{"compound": "defect chalcopyrite zinc gallium telluride", "method": "r²SCAN+rVV10", "calculated minimum direct band gap [eV]": 1.58, "measured": "band gap = 1.35 eV (defect chalcopyrite, 298 K)"}
{"compound": "YBr3", "space_group": "P63/m", "method": "r²SCAN+rVV10", "calculated minimum direct band gap [eV]": 3.41}
{"compound": "ScTaN2", "space_group": "P63/mmc", "method": "HSE06", "calculated minimum direct band gap [eV]": 0.33}
{"compound": "beta-LiAsSe₂", "method": "HSE06", "calculated minimum direct band gap [eV]": 1.49, "crystal density [g/cm^3]": 4.38, "ΔE vs. competing phases [meV/atom]": -4, "measured": "band gap = 1.11 eV (powder)"}
{"compound": "LuHS", "space_group": "P4/nmm", "method": "HSE06", "calculated minimum direct band gap [eV]": 1.12}
{"compound": "CsClF", "space_group": "I4/mmm", "method": "HSE06", "calculated minimum direct band gap [eV]": 4.82}
{"compound": "MnBr3", "space_group": "R3", "method": "HSE06", "calculated minimum direct band gap [eV]": 0.81}
{"compound": "LiMoO₂(AsO₄)", "space_group": "Pna2₁", "method": "HSE06", "calculated minimum direct band gap [eV]": 4.42}
{"compound": "KBiTi2O6", "space_group": "P1", "method": "r2SCAN", "calculated minimum direct band gap [eV]": 2.90, "measured": "K0.5Bi0.5TiO3 (alloy, P4mm): optical gap = 3.01 eV (ceramic, direct, (αhν)^2 plot, UV-visible Tauc plot)"}
{"compound": "BeIn₂O₄ (beryllium indium oxide)", "space_group": "I4/mmm", "method": "HSE06", "calculated minimum direct band gap [eV]": 2.36, "crystal density [g/cm^3]": 7.45, "ΔE vs. competing phases [meV/atom]": 482}
{"compound": "KInWO₄ (potassium indium tungsten oxide)", "space_group": "C2/m", "method": "HSE06", "calculated minimum direct band gap [eV]": 3.74, "calculated fundamental gap including spin–orbit effects [eV]": 3.58}
{"compound": "lead hydroxide (Pb(OH)₂)", "space_group": "Fdd2", "method": "HSE06", "calculated minimum direct band gap [eV]": 4.70}
{"compound": "Li₃AgCr₂O₈ (lithium silver chromium oxide)", "space_group": "P3̄", "system": "NSP calculation", "method": "r2SCAN", "calculated minimum direct band gap [eV]": 2.66}
{"compound": "CsAu(IO₃)₄", "space_group": "C2", "method": "HSE06", "calculated minimum direct band gap [eV]": 3.71, "measured": "band gap = 2.6 eV"}
{"compound": "CaPbTe₂ (calcium lead telluride)", "space_group": "P4/mmm", "method": "HSE06", "calculated minimum direct band gap [eV]": 1.39}
{"compound": "InSnTeI", "space_group": "Pmn21", "method": "HSE06", "calculated minimum direct band gap [eV]": 1.48}
{"compound": "ZnBe₄Se₅ (zinc beryllium selenide)", "space_group": "I4̄m2", "method": "HSE06", "calculated minimum direct band gap [eV]": 3.49}
{"compound": "NaNbMoO₆ (sodium niobium molybdenum oxide)", "space_group": "P2₁", "method": "r2SCAN", "calculated minimum direct band gap [eV]": 2.29}
{"compound": "sodium carbonate (Na₂CO₃)", "space_group": "Pmmn", "method": "HSE06", "calculated minimum direct band gap [eV]": 5.69}
{"compound": "CsSc(CO3)2", "space_group": "R-3m", "method": "HSE06", "calculated minimum direct band gap [eV]": 5.07, "crystal density [g/cm^3]": 3.33, "ΔE vs. competing phases [meV/atom]": -124}
{"compound": "CsBi₂ClF₆", "space_group": "Cmcm", "method": "HSE06", "calculated minimum direct band gap [eV]": 5.90}
{"compound": "NaBa₂Nb₃O₁₀ (sodium barium niobium oxide)", "space_group": "I4̄m2", "method": "HSE06", "calculated minimum direct band gap [eV]": 3.20}
{"compound": "Ti₂O₃F₂", "space_group": "Cmmm", "method": "HSE06", "calculated minimum direct band gap [eV]": 4.23}
{"compound": "K3BP2", "space_group": "Immm", "method": "HSE06", "calculated minimum direct band gap [eV]": 2.59}
{"compound": "P₂Te₄O₁₃", "space_group": "P2₁/c", "method": "HSE06", "calculated minimum direct band gap [eV]": 4.50}
{"compound": "Ca(HSeO₃)₂·H₂O", "space_group": "P1̄", "method": "HSE06", "calculated minimum direct band gap [eV]": 5.88}
{"compound": "NaHg2O2Br", "space_group": "P6222", "method": "HSE06", "calculated minimum direct band gap [eV]": 3.21}
{"compound": "RbBr₂Cl", "space_group": "Pmc2₁", "method": "HSE06", "calculated minimum direct band gap [eV]": 3.24}
{"compound": "Bi₂Cd₂S₃I₄", "space_group": "P3̄m1", "method": "HSE06", "calculated minimum direct band gap [eV]": 1.21}
{"compound": "LiCa₃AsO₆", "space_group": "R3̄c", "method": "r2SCAN", "calculated minimum direct band gap [eV]": 4.55}
{"compound": "indium(III) selenide (In₂Se₃)", "space_group": "Cc", "method": "r²SCAN+rVV10", "calculated minimum direct band gap [eV]": 1.01, "measured": "In2Se3 (phase not stated): smallest direct gap = 1.42 eV (direct)"}
{"compound": "BaAg₂S₂ (barium silver sulfide)", "space_group": "P3̄m1", "method": "HSE06", "calculated minimum direct band gap [eV]": 2.01}